Formula	Space group	Case	Theory	Remark	Result	experimental value
magnesium cobalt indium germanide Mg16Co15InGe16	I-42m	-	DFT (r2SCAN)	-	volume 15.7 Å³/atom	-
ZrMo2O8	P-31c	-	r²SCAN+rVV10	-	volume 15.3 Å³/atom	ZrMo2O8 (C2/c): volume = 13.00 Å³/atom (diffraction)
ZrCoGa	P-62m	-	r²SCAN+rVV10	the magnetic order is undecided	magnetic moment 0.09 μB/atom	-
Zn2SnGeSb4	I-4	-	hybrid DFT (HSE06)	-	calculated least direct gap 0.47 eV; calculated band gap with spin-orbit coupling 0.23 eV; density 5.57 g/cm³; energy above competing phases 15 meV/atom	-
LiDy2Ir2 intermetallic	Immm	(001)-oriented surface	DFT (r2SCAN)	-	surface energy 1.54 J/m2	-
Ba2SiS4	Pnma	-	DFT (r2SCAN)	-	bulk modulus 38 GPa	-
Ba2HgO2Cl2	C2/m	-	r²SCAN, averaged at 300 K, over all directions	-	mean hole mass 4.68 mₑ	-
Sr8Y3Cu8Nb4O29(BO3)	P1	-	r²SCAN+U	-	shear modulus 58 GPa; Young's modulus 151 GPa	-
MnFe6Co intermetallic	R-3m	-	DFT (r2SCAN)	-	largest atomic moment 3.44 μB; magnetisation 2.61 T; size of the spin polarisation at Fermi level 44 %; lead of parallel spins over the best other order 45 meV per magnetic atom	-
Ba2Ca2Al15 intermetallic	R-3m	(0001)-oriented surface	DFT-PBEsol	-	surface energy 0.67 J/m2	-
tantalum nickel sulfide Ta2NiS4	P-3m1	-	r²SCAN+rVV10	-	exfoliation energy without the dispersion term 4 meV/Å²	-
AgTaO3	C2/m	(001) surface	r²SCAN+rVV10	about 1.4 eV more on a face of like energy	semilocal electron affinity 3.69 eV; semilocal ionisation energy 5.84 eV	-
barium cadmium arsenide Ba3Cd2As4	C2/m	(20-1)-oriented surface	RPBE	-	adsorption energy of O by RPBE -0.147 eV; adsorption energy of OOH by RPBE 2.25 eV; adsorption energy of O less that of OOH by RPBE -2.40 eV	-
gadolinium nickel antimonide GdNiSb2	P4/nmm	-	DFT (r2SCAN)	-	density 8.45 g/cm³; energy above competing phases 54 meV/atom; cohesive energy 4.19 eV/atom; states at Fermi level 0.55 per eV per atom	-
ZrTi3 intermetallic	P6_3/mmc	(20-21)-oriented surface	DFT (r2SCAN)	-	work function 3.86 eV	-
MgGa2SiN4	Pmn21	(230) surface	DFT (r2SCAN)	-	surface energy 1.91 J/m2	-
zirconium tantalum silicide Zr3TaSi2	Fmm2	-	r²SCAN+rVV10	-	density 7.76 g/cm³; energy above competing phases 42 meV/atom; cohesive energy 6.76 eV/atom; states at Fermi level 0.40 per eV per atom	-
Sc5As4Te	Immm	(011)-oriented surface	DFT (LDA)	-	surface energy 0.96 J/m2	-
Ag2CdSnSe3S	P1	-	hybrid DFT (HSE06)	-	calculated least direct gap 1.04 eV; calculated band gap with spin-orbit coupling 0.99 eV	-
CsCl-type LaAg	-	-	DFT (r2SCAN)	-	bulk modulus 55 GPa	bulk modulus = 48.9 GPa (270 K, from measured elastic constants)
Ag2MgSiTe4	I-42m	-	TASK	-	calculated band gap 1.70 eV	-
NbFeBe intermetallic	Imma	-	DFT-PBEsol	-	volume 11.8 Å³/atom	-
bismuth indium telluride Bi3InTe6	Cm	(010)-oriented surface	r²SCAN+rVV10	-	surface energy 0.52 J/m2	-
NbCoRu intermetallic	I4mm	-	DFT (r2SCAN)	-	shear modulus 93 GPa; Young's modulus 244 GPa	-
NbTe3	Cmcm	-	DFT (r2SCAN)	-	bulk modulus 33 GPa	-
copper mercury aluminum sulfide CuHg2AlS4	I-4	gap: HSE06, wavelength: 589, thickness: 500	r²SCAN with independent particles and HSE06's gap, at long wavelengths	-	long-wave refractive index by independent particles 2.68; long-wave birefringence by independent particles 0.100	-
titanium vanadium iodide TiVI6	R3	(10-17)-oriented surface	DFT (r2SCAN)	may be polar	surface energy 0.11 J/m2	-
brownmillerite-type Sr2In2O5	-	nitrogen at the oxygen position	the study of a defect (r²SCAN+rVV10, along one configuration coordinate)	-	defect's Huang-Rhys factor 20.5; room-temperature width of the acceptor's emission band 0.54 eV	-
Mn3CoRu9 intermetallic	P1	(01-1)-oriented surface	DFT (r2SCAN)	-	surface energy 2.44 J/m2	-
Y18Cu6SnSi5S42	R3	(0001)-oriented surface	DFT (r2SCAN)	may be polar	surface energy 0.81 J/m2	-
Hf2Ta2VAlC4	P6_3/mmc	-	DFT (r2SCAN)	-	surface energy of the lowest termination of the easiest face 1.63 J/m²; work function of the lowest termination of the easiest face 4.03 eV	-
TiNb3Ni12 intermetallic	Pmm2	(102)-oriented surface, non-spin-polarized	DFT (r2SCAN)	-	surface energy 2.54 J/m2	-